CdHgBeZnS$_4$ in Cm
functional: r²SCAN
heat of formation: -0.70 eV per atom

TiNbSi$_4$ in F222, (1 1 0) face, 8.3 Å film
functional: GGA-PBEsol
density of states N(E) averaged over approximately E$_F$ ± 0.2 eV: 0.524 states/eV per atom

copper thiochromite in I4$_1$/amd
functional: GGA-PBEsol
density of states N(E) averaged over approximately E$_F$ ± 0.4 eV: 0.404 states/eV per atom
spin polarisation of the electronic states near the Fermi level: 79.41 %
highest spin moment of any atom: 2.411 μ_B

InGaAsSb in R3m, Se-for-As substitution ($\mathrm{Se_{As}}$), 14.3% Se
functional: GGA-PBE
density of states N(E) averaged over approximately E$_F$ ± 0.4 eV: 0.144 states/eV per atom

monoclinic HfO2 in P21/c, (010) surface, 5.2 Å film
functional: revPBE
ionisation energy: 3.56 eV

Fe$_5$Co$_4$Ni in P4/mmm, (1 1 0) face, 4.0 Å film
functional: WC
remark: doubtful: it includes the strain energy of another functional's geometry
surface formation energy: 2.78 J/m²

WMoAl$_{10}$ in P312, Pb-for-Al substitution ($\mathrm{Pb_{Al}}$) (site 1 of 5), 3.33% Pb
functional: DFT-LDA
density of states N(E) averaged over approximately E$_F$ ± 0.4 eV: 0.215 states/eV per atom

rock-salt NbC in Fm-3m, (001) surface, 17.7 Å film
functional: DFT-LDA
average nearest-neighbor distance: 2.176 angstrom
film thickness (nucleus to nucleus): 15.61 angstrom
minimum distance between any two atoms: 2.074 angstrom

SnGe$_2$SiO$_8$ in Imm2, neutral O vacancy defect ($\mathrm{Vac_{O}}$) (site 3 of 4), 36-atom cell, from the pure elements
functional: r²SCAN
ΔE$_f$: 4.43 eV

Nb$_2$W$_5$ in C2/m, (0 0 1) face, 15.7 Å film
functional: GGA-PBE
vacuum work function: 3.29 eV

diamond cubic elemental silicon, Bi substitutional ($\mathrm{Bi_{Si}}$), 1 in 54
functional: SevenNet-0 (machine-learned potential)
substitutional energy: 1.00 eV

dicesium selenide in Pnma, (0 0 1) face, 16.0 Å film
functional: CHGNet 0.3.0 (machine-learned potential)
surface formation energy: 0.06 J/m²

Mg$_2$Pt$_3$O$_8$ in R$\bar{3}$m
functional: GGA-PBEsol
volume per atom: 11.7 Å³/atom

trigonal Te in P3121, neutral Te vacancy, 27-atom cell, from the pure elements
functional: PET-MAD-S 1.6+D3(BJ) (machine-learned potential)
ΔE$_f$: 0.91 eV
experimental value: Te (P3121): vacancy formation energy 0.8 eV (single crystal, approximate, from quenched-in acceptor concentration attributed to vacancies, quenching)

BaGa$_5$ in P6/mmm
functional: rVV10
remark: doubtful: it includes the strain energy of another functional's geometry
heat of formation: -0.27 eV per atom

lutetium monosulfide in P6$_3$/mmc
functional: r²SCAN
volume per atom: 19.7 Å³/atom
experimental value: LuS (Fm-3m): volume 18.82 Å³/atom (diffraction)

Mn2SeTe in P4mm, sheet, 1 layer
functional: DFT-LDA
density of states N(E) averaged over approximately E$_F$ ± 0.2 eV: 0.597 states/eV per atom
spin polarisation of the electronic states near the Fermi level: 45.35 %
highest spin moment of any atom: 1.539 μ_B

Ir$_3$Rh in I4/mmm, neutral Rh vacancy defect ($\mathrm{Vac_{Rh}}$), 32-atom cell, Rh-rich
functional: PET-MAD-S 1.6 (machine-learned potential)
ΔE$_f$: 1.84 eV

Pt2GeSi in Pmc21, (010) surface, 17.9 Å film
functional: GGA-PBE
vacuum work function: 4.56 eV

rutile tungsten(IV) oxide in P4$_2$/mnm, (1 0 0) face, 12.3 Å film
functional: DFT-LDA
density of states N(E) averaged over approximately E$_F$ ± 0.2 eV: 0.325 states/eV per atom

TiFe3Co2 in Cmmm, (100) surface, 4.0 Å film
functional: GGA-PBE
remark: doubtful
surface formation energy: 2.24 J/m²

thortveitite-type cadmium pyrovanadate, (1 1 0) face, 16.6 Å film
functional: GGA-PBE
CBM depth below vacuum: 4.61 eV

TaWCo$_6$ in P4/mmm, Nb-for-W substitution ($\mathrm{Nb_{W}}$), 1 in 4
functional: GGA-PBEsol
density of states N(E) averaged over approximately E$_F$ ± 0.4 eV: 0.940 states/eV per atom

titanium trisulphide in P2$_1$/m, P-for-S substitution ($\mathrm{P_{S}}$) (site 2 of 3), 1 in 24
functional: r2SCAN+D3(BJ)
lattice parameter a: 4.971 angstrom
lattice parameter b: 3.373 angstrom
lattice parameter c: 8.827 angstrom
doped-site bond distance d$_{avg}$, averaged over the 4 nearest neighbours: 2.576 angstrom
ΔV$_{atom}$/V$_{atom}$: -0.314 %